First-principles data

With r2SCAN meta-GGA, we obtain for Ti3CuN (Cmcm) a formation energy of -0.9 eV per atom. Calculations on BeZnSe2 (I-42d, no. 122) with a calculation of effective masses (r2SCAN on HSE06's structure, without spin-orbit coupling) yield a density-of-states mass of the electrons of 0.25 mₑ, a density-of-states mass of the holes of 1.37 mₑ, a mean hole mass of 0.65 mₑ, an electrons' least distance to the next band, among the states near their edge of 0.01 eV, an electron mass in the lightest direction of 0.22 mₑ and an electron mass in the heaviest direction of 0.30 mₑ. Calculations on KNa2BN2 (I4/mmm) with derived from HSE06, and from the study of self-trapping (r2SCAN, with the carrier's self-interaction removed) yield a theoretical band gap less the depth of the self-trapped hole's level of 1.73 eV. Calculations on Hg7WAs16 (P1, no. 1) with r2SCAN+rVV10 yield a theoretical band gap of 0.0 eV. With HSE06+D3, we obtain for ordered ZrSe1.5S1.5 (Pm, no. 6) a magnetic moment of 0.0 μB per atom. With r2SCAN meta-GGA, we obtain for SnGa24Si5O48(101) surface (P2/m, no. 10) an ionization energy of 8.1 eV. With r2SCAN meta-GGA, we obtain for AuPd5Te(001) surface (P4/mmm, no. 123) a work function of 4.8 eV. With r2SCAN meta-GGA, we obtain for CuInSiS4 (I-4) a density of 3.64 g/cm³, an energy above competing phases of -7 meV/atom and a cohesive energy of 3.95 eV/atom. Calculations on PrTlTe2 (R-3m, no. 166) with r2SCAN+rVV10 yield a density of 6.86 g/cm³ and an energy above competing phases of -23 meV/atom. In experiments on PrTlTe2 (R-3m), the density is 6.76 g/cm³ (α-NaFeO2 type, X-ray density). Calculations on IrNi2Sc3(0001) surface (P-3m1, no. 164) with r2SCAN+rVV10 yield a surface energy of 1.9 J/m². With r2SCAN meta-GGA, we obtain for Hf3SrN4 (P6_3/mmc, no. 194) a volume of 13 Å³ per atom. Calculations on Nb2Cu3O8 (P-1, no. 2) with r2SCAN+rVV10 yield a largest atomic moment of 0.67 μB, a magnetisation of 0.00 T and a lead of parallel spins over the best other order of -11 meV per magnetic atom. Measurements on it find an ordered moment of 0.89 μB (triclinic, polar helicoidal magnetic phase, powder, for Cu, 1.6 K). Calculations on GaN with r2SCAN+rVV10 yield an electron effective mass of 0.19 electron masses. As measured, it has an electron mass of 0.2 m_e (wurtzite, 300 K). With r2SCAN+rVV10, we obtain for GeSb4Se4 (P-3m1, no. 164) a formation energy of -0.2 eV per atom. With r2SCAN meta-GGA, we obtain for Y2Si3O3N4 (P-421m) an elongation of the equilibrium shape of 1, a flatness of the equilibrium shape of 1.25, a share of the equilibrium shape on its main form of face of 43 %, a mean surface energy of the equilibrium shape of 1.84 J/m², a formation energy of a 5 nm particle of -2.163 eV per atom and a sphericity of the equilibrium shape of 0.94. With r2SCAN meta-GGA, we obtain for NiCa (Cmcm, no. 63) a shear modulus of 23 GPa and a Young's modulus of 59 GPa. Calculations on WMn3O6 (R3, no. 146) with r2SCAN meta-GGA yield a density of 6.53 g/cm³, an energy above competing phases of 19 meV/atom and a cohesive energy of 5.60 eV/atom. With r2SCAN+rVV10, we obtain for LiNdS2 (I41/amd) (remark: 4f levels left out) a theoretical band gap of 2.2 eV. Calculations on Mo3B4 (Immm, no. 71) with r2SCAN meta-GGA yield an elongation of the equilibrium shape of 1.1, a flatness of the equilibrium shape of 1.1, a share of the equilibrium shape on its main form of face of 66 %, a mean surface energy of the equilibrium shape of 2.06 J/m², a formation energy of a 5 nm particle of -0.264 eV per atom and a sphericity of the equilibrium shape of 0.88. Calculations on GdMnO4 (I41/amd) with r2SCAN meta-GGA yield a density of 5.67 g/cm³, an energy above competing phases of 35 meV/atom and a cohesive energy of 5.70 eV/atom. With r2SCAN meta-GGA, we obtain for Sc2W3Ge4 (Pnma) (remark: with spin-orbit coupling) an energy above competing phases of 36 meV/atom. With r2SCAN meta-GGA, we obtain for RuTh2 (C2/m, no. 12) an elongation of the equilibrium shape of 1.27, a flatness of the equilibrium shape of 1.04, a share of the equilibrium shape on its main form of face of 22 %, a mean surface energy of the equilibrium shape of 1.10 J/m², a formation energy of a 5 nm particle of -0.168 eV per atom and a sphericity of the equilibrium shape of 0.92. With r2SCAN meta-GGA, we obtain for Mo2Ba3O8(11-1) surface (C2/c, no. 15) (remark: perhaps lowered by a distortion) a surface energy of 0.5 J/m². With r2SCAN meta-GGA, we obtain for PtTi3N (Cmcm, no. 63) a volume of 14 Å³ per atom. With the study of doping limits (r2SCAN, against HSE06's band edges), we obtain for ordered Sc0.5Al0.5N (Pna2_1, no. 33) a n-type doping limit below the conduction-band bottom of -0.25 eV and a p-type doping limit above the valence-band top of 0.60 eV. Calculations on Zn4Ir(121) surface (I4/m, no. 87) with r2SCAN meta-GGA yield a surface energy of 1.2 J/m². Calculations on TaTiO4 (I4_1md, no. 109) with r2SCAN meta-GGA yield a shear modulus of 100 GPa and a Young's modulus of 261 GPa. With r2SCAN meta-GGA, we obtain for RhMnSi (Pnma, no. 62) a bulk modulus of 156 GPa. With r2SCAN+rVV10, we obtain for Cd2Sr(10-12) surface (P6/mmm, no. 191) a work function of 3.0 eV. With r2SCANh, we obtain for In2CuPSe2 (I-4m2, no. 119) a theoretical band gap of 0.7 eV. With G0W0 with spin-orbit coupling, we obtain for ordered Mg0.75Zn0.25Se (P-43m, no. 215) a theoretical band gap of 3.9 eV. With r2SCAN meta-GGA, we obtain for La4Sb3S (R-3m) a volume of 33 Å³ per atom.